crystal	symmetry	system	functional	remark	result	observed
PtSSe	-	2D slab, on the lattice of SnSSe	rSCAN	doubtful	E_vac − E_CBM 5.2 eV	-
MnGeN2	P3m1	-1% biaxial strain in the (0001) plane	GGA-PBE	not the ground state	cell parameter a 3.013 Å; c lattice constant 5.659 Å; density 5.806 g/cm³; average nearest-neighbor distance ⟨d_NN⟩ 1.915 Å; shortest N–neighbor distance in the first coordination shell 1.906 Å; longest center-to-vertex distance in the N coordination polyhedron 2.107 Å	unstrained MnGeN2 (MgGeN2 type, orthorhombic, Pna21): density 5.388 g/cm³ (calculated from unit cell)
L12 Pt3Ni	-	-	GGA-PBE	-	volume per atom 15 A^3/atom	-
cubic LiPtCdGa	F-43m	-	PET-OMAD-S (machine-learned potential)	-	bulk modulus 105 GPa	-
orthorhombic PdNi3	Cmmm	-1% uniaxial strain along [001]	PW91	-	net spin moment 0.6 μB/atom	unstrained Ni0.75Pd0.25 (alloy, Fm-3m): saturation moment per atom 0.59 μB
rhombohedral Hf3Zr2CN4	R3m	-	WC	doubtful	DOS near E_F (about ±0.2 eV) 0.318 states/eV per atom	-
tetragonal Mn2PtNi5	P4/mmm	-3% uniaxial strain along [100]	GGA-PBEsol	-	DOS near E_F (about ±0.2 eV) 1.079 states/eV per atom; spin polarization ratio near the Fermi energy 12.48 %; largest atomic spin magnetic moment 3.210 μB; energy difference ΔE with respect to the unstrained lattice 5.612 meV per atom; longitudinal stress in uniaxial tension (+) or compression (−) -5.037 GPa	-
CoBrCl	-	2D slab	r²SCAN	-	lowest zone-center optical phonon frequency (negative if imaginary) 80.84 cm^-1	-